## B2 RuTi (Pm-3m)
r²SCAN results
bulk modulus: 235 GPa

## LaFe4P12 (Im-3), +2.25% biaxial strain in the (001) plane, other dimensions held
PBEsol results
remark: doubtful
density of states within about 0.4 eV of the Fermi level: 0.306 states/eV per atom

## InBi (P6_3/mmc)
PBE results
remark: doubtful: it includes the strain energy of another functional's geometry
energy relative to the P4/nmm structure: 83.96 meV/atom

## Ba2TiSnO6 (P4/mmm), +0.75% biaxial strain in the (001) plane
PBE results
energy relative to the unstrained cell: 1.304 meV/atom
mean in-plane stress, positive in tension: 2.111 GPa

## Ba2BiTaO6 (Pmm2)
r²SCAN results
remark: without LO-TO splitting
highest zone-center phonon: 786 cm⁻¹

## KSrZrNbO6 (P4/nmm), +2.25% equibiaxial strain in (001), other strain components zero
PET-MAD-S 1.6 (machine-learned potential) results
energy relative to the unstrained cell: 16.82 meV/atom
mean in-plane stress, positive in tension: 8.372 GPa

## HfSSe (P3m1), biaxially strained by -1.2% in the (0001) plane
rev-vdW-DF2 results
remark: without LO-TO splitting
highest zone-center phonon: 303 cm⁻¹

## Hf3CN2 (P-3m1), biaxially strained by +1.6% in the (0001) plane
PET-MAD-S 1.6 (machine-learned potential) results
energy relative to the unstrained cell: 7.750 meV/atom
mean in-plane stress, positive in tension: 6.457 GPa

## 2H-WSe2 (P6_3/mmc)
rev-vdW-DF2 results
shear modulus (Hill average): 37.71 GPa
Young's modulus (Hill average): 90.60 GPa
elastic constant C11: 191.5 GPa
elastic constant C12: 38.06 GPa
elastic constant C13: 11.44 GPa
lab value: WSe2 (P63/mmc): Young's modulus 258.6 GPa (monolayer)

## WAs (P63mc)
PBEsol results
volume: 16.9 Å³ per atom

## GdZnPO (R-3m)
MACE-MPA-0 (machine-learned potential) results
volume: 17.1 Å³ per atom

## Y3In2N5 (R-3m)
PBE results
electron effective mass: 0.50 electron masses

## Co (Im-3m)
LDA results
volume: 10.2 Å³ per atom
lab value: Co (Fm-3m): volume 11.13 Å³/atom (diffraction)

## La2RuAlO6 (P4/mmm), at 5 GPa
PBEsol results
magnetic moment: 0.04 μB per atom

## Ag7MnAs4 (P-42m), at 1 GPa
PBE results
magnetic moment: 0.25 μB per atom

## InGa7Te3Se5 (P3m1), strained +3.38% in shear between [11-20] and [0001]
LDA results
theoretical band gap: 0.19 eV